DFT results

indium pyrosilicate in #12
functional: PBEsol
mass density: 4.981 g/cm^3
average nearest-neighbour interatomic distance: 1.724 angstrom
a-axis length: 6.634 angstrom
b lattice parameter: 8.660 angstrom
unit-cell edge length c: 4.731 angstrom
β (conventional cell): 102.6 deg
experiment: density = 5112 kg/m³, a = 6.626, b = 8.604, c = 4.707 Å (single crystal, 300 K, single-crystal X-ray diffraction, on the paper's own axes)

MgCuNiF6 in #163
functional: PBE+U
net magnetic moment μ: 0.3 μB per atom